{"compound": "AlSb", "space_group": "F-43m", "method": "SevenNet-0 (machine-learned potential)", "cell volume per atom [Å3/atom]": 30, "experiment": "volume 28.86 Å³/atom (diffraction)"}
{"compound": "CrB-type ScSi", "method": "GGA-PBEsol", "cell volume per atom [Å3/atom]": 18}
{"compound": "ZnInGaTe4", "space_group": "C2, no. 5", "method": "r²SCAN", "ΔH_mix relative to ZnIn2Te4 (I-4) and ZnGa2Te4 (I-4) [meV per atom]": 3.743}
{"compound": "CdS", "system": "(11-20) film, about 8 Å thick, with Se for the outermost S", "method": "GGA-PBE", "VBM depth below vacuum [eV]": 6.0}
{"compound": "Li4MgZnSiGeO8", "space_group": "Pm, no. 6", "method": "vdW-DF", "cell volume per atom [Å3/atom]": 11}
{"compound": "α-ZrSi", "space_group": "Pnma, no. 62", "system": "(010) slab, 3.8 Å thick film", "method": "GGA-PBE", "mean nearest-neighbor separation [Å]": 2.568, "slab thickness between the outermost nuclei [Å]": 2.077, "closest atom–atom distance [Å]": 2.409}
{"compound": "CoZnO3", "space_group": "R-3", "system": "neutral Co-on-Zn antisite, 40-atom cell", "method": "GGA-PBE", "average outward relaxation of the first-neighbor shell around the defect [Å]": -0.116, "max. displacement of host atoms [Å]": 0.167}
{"compound": "TaSbO5", "space_group": "Pm, no. 6", "method": "PBE0", "calculated band gap [eV]": 3.7}
{"compound": "BeCo2Si", "space_group": "Fm-3m, no. 225", "system": "(110) slab, 3.8 Å thick film", "method": "GGA-PBEsol", "work function φ [eV]": 5.0}
{"compound": "CoB", "space_group": "Cmcm, no. 63", "system": "(010) slab, 7.1 Å thick film", "method": "SevenNet-l3i5 (machine-learned potential)", "surface energy [J/m2]": 2.3}
{"compound": "InTe", "space_group": "P-6m2", "system": "sheet, 1 layer", "method": "PBE+D3(BJ)", "remark": "doubtful", "m_e* [m₀]": 0.15}
{"compound": "FeSi-type RuSi", "space_group": "P2_13, no. 198", "system": "neutral Si on the Ru site, 32-site supercell, μ_Si at the Si-rich limit", "method": "GGA-PBE", "remark": "doubtful: it includes the strain energy of another functional's geometry", "E_form [eV]": 0.9}
{"compound": "ordered NiGe0.5Si0.5", "space_group": "Pmm2, no. 25", "system": "neutral Si vacancy, 32-atom cell, μ_i = μ_i(pure element)", "method": "GGA-PBE", "E_form [eV]": 1.8}
{"compound": "BaSrTi2O6", "space_group": "I4mm, no. 107", "method": "SevenNet-0 (machine-learned potential)", "E_f [eV atom⁻¹]": -3.2}
{"compound": "MgO", "space_group": "Fm-3m, no. 225", "system": "(110) slab, 9.0 Å thick film", "method": "LDA", "VBM depth below vacuum [eV]": 5.0, "experiment": "MgO (Fm-3m): ionisation energy 9.1 eV (UPS)"}
{"compound": "VCl3", "system": "2D sheet", "method": "HSE", "calculated band gap [eV]": 2.8}